First-principles data

| compound | space group | system | experiment | theory | cell volume per atom [Å^3/atom] |
|---|---|---|---|---|---|
| Zr2WN4 | C2/m | - | - | DFT-r2SCAN | 12.4 |
| Al5 Ca1 P3 | P2₁/m | - | - | DFT-r2SCAN | 20.4 |
| Nb3 Te4 V2 | P2/m | - | - | DFT-r2SCAN | 31.2 |
| Bi1 Pb2 Se4 Tl1 | P4/mmm | - | - | r²SCAN+rVV10 | 28.4 |
| Cs1 Fe1 Se2 | C2/c | - | - | DFT-r2SCAN | 33.3 |
| Te8 Ti7 | P3m1 | - | - | r²SCAN+rVV10 | 23.1 |
| Ta3Sb4 | C2/m | - | - | r²SCAN+rVV10 | 21.2 |
| Cd1 F4 Na4 O1 | I4/mmm | - | - | DFT-r2SCAN | 12.3 |
| C1 Os2 Re1 W2 | P6̄m2 | - | - | DFT-r2SCAN | 13.3 |
| C | Pmma | no spin | C (Fd-3m): volume 5.67 Å³/atom (293 K, diffraction) | DFT-r2SCAN | 9.7 |
| Co1 Ge2 Ni2 | Pmma | - | - | DFT-r2SCAN | 12.5 |
| Ba2CaY2C3 | C2/m | - | - | DFT-r2SCAN | 23.8 |
| As2 Mn1 Zn2 | Ibam | - | - | DFT-r2SCAN | 20.4 |
| Co3 La2 Ru1 | R3̄m | non-spin-polarized | - | DFT-r2SCAN | 16.5 |
| In3 Ni1 O6 | R3 | - | - | r²SCAN+U | 11.8 |
| Ca2 Rh1 Si1 | P2₁/c | - | - | DFT-r2SCAN | 23.1 |
| Cu3 Sb3 Y1 | P6₃/m | - | - | r²SCAN+rVV10 | 19.8 |
| Nb2 O5 Sn1 | P1̄ | - | - | r²SCAN+rVV10 | 14.0 |
| Ba1 Ir2 O5 | P1̄ | - | - | r²SCANh | 15.2 |
| O7 Ru2 Si1 | P2₁ | - | - | r²SCAN+rVV10 | 11.7 |
| Bi2 Ni4 S1 | C2/m | - | - | r²SCAN+rVV10 | 16.7 |
| calcite-type magnesium carbonate | - | - | volume 9.32 Å³/atom (diffraction) | r²SCAN+rVV10 | 9.2 |
| Ba1 O3 Sr2 | P3̄m1 | - | - | DFT-r2SCAN | 18.5 |
| BaTe2O7 | Imma | - | - | DFT-r2SCAN | 14.5 |
| Au1 Ta1 Te5 W1 | Pm | - | - | r²SCAN+rVV10 | 27.6 |
| iron diboride (FeB₂) | Pnma | - | FeB2 (P6/mmm): volume 8.12 Å³/atom (diffraction) | DFT-r2SCAN | 7.1 |
| potassium ferrite (KFeO₂) | Pna2₁ | - | KFeO2 (Pbca): volume 15.55 Å³/atom (diffraction) | r²SCAN+U | 16.4 |
| F8 Ta1 Y1 | P422 | - | - | r²SCAN+rVV10 | 11.2 |
| Al1 Bi1 Pt1 Se4 | C2/m | - | - | r²SCAN+rVV10 | 26.1 |
| B22 C4 Si3 | Cm | - | - | DFT-r2SCAN | 8.2 |
| Al1 H5 Mg1 | P2₁/c | - | - | DFT-r2SCAN | 9.2 |
| SrMo2SnAs6 | P-3m1 | - | - | DFT-r2SCAN | 22.4 |